Calculated properties

formula & symmetry & method & energy of formation [eV per atom] & measured \\
\hline
Re$_2$KP$_2$ & I4/mmm & r²SCAN & -0.3 & - \\
layered MnLi$_2$O$_3$ & C2/m & PBE & -2.0 & formation enthalpy -1230 kJ/mol, or -2.13 eV/atom (powder, quoted experimental value) \\
potassium trifluorochromate(II) (KCrF$_3$) & P3$_1$21 & r2SCAN+U & -2.9 & - \\
Ga$_2$Bi$_3$Te$_3$Cl$_9$ & P3m1 & r2SCAN+D4 & -0.9 & - \\
P$_3$N$_5$H$_4$Br$_6$ & P1 & r2SCAN+D4 & -0.4 & - \\
Ni$_5$Ba$_6$O$_{16}$ & Cm & r2SCAN+U & -1.9 & - \\
InCuRb$_2$Br$_6$ & R$\bar{3}$ & r2SCAN+rVV10 & -1.3 & - \\
PdLi$_7$ & Fm$\bar{3}$m & r²SCAN & -0.1 & - \\
BeNb2N4 & I-4 & r²SCAN & -0.8 & - \\
MnBi2 & I4/mcm & PBE & 0.2 & - \\
Ta$_2$ZnN$_3$ & Cm & r²SCAN & -0.9 & - \\
Cs$_2$AsF$_5$ & Cmcm & r²SCAN & -2.7 & - \\
SOCl2·H2O & P21 & r2SCAN+D4 & -0.8 & - \\
LaCoIrSi2 & I-4m2 & PBE & -0.9 & - \\
Zn$_2$N$_2$H$_{14}$B$_2$ & P1 & PBE & -0.1 & - \\
BiY$_3$O$_4$Cl$_4$ & R3m & r2SCAN+rVV10 & -3.0 & - \\
Be$_2$MgN$_2$ & P$\bar{3}$m1 & r2SCAN+rVV10 & -1.3 & - \\
MnCa$_2$LiH$_6$ & Fm$\bar{3}$m & PBE & -0.5 & - \\
Rb3Zr2Cl9 & R-3c & r2SCAN+rVV10 & -2.3 & - \\
Sr$_2$SbI & P6$_3$/mmc & r2SCAN+rVV10 & -1.5 & - \\
ordered RbIn$_{0.5}$Ga$_{0.5}$H$_2$ & Amm2 & r²SCAN & -0.3 & - \\
Ru$_2$Tc$_2$ThB$_4$ & P4$_2$ & r²SCAN & -0.5 & - \\
Ba$_4$OTe$_3$ & P4/nmm & r²SCAN & -2.3 & - \\
BaAg2SnTe4 & I222 & r²SCAN & -0.7 & - \\
LuRuCdH6 & F-43m & r²SCAN & -0.3 & - \\
BeZnSi$_2$O$_6$ & C222 & r²SCAN & -2.7 & - \\
Co$_2$La & P6/mmm & PBE & -0.1 & - \\
Sn$_6$Rh$_{16}$Si$_7$ & Fm$\bar{3}$m & r²SCAN & -0.5 & - \\
FeTiSb & F$\bar{4}$3m & r²SCAN & -0.4 & - \\
AlMoCl6 & C2/m & r2SCAN+rVV10 & -1.6 & - \\
LiZrRhPb & F-43m & r²SCAN & -0.3 & - \\
yttrium platinum antimonide (YPtSb) & F$\bar{4}$3m & r2SCAN+rVV10 & -1.3 & - \\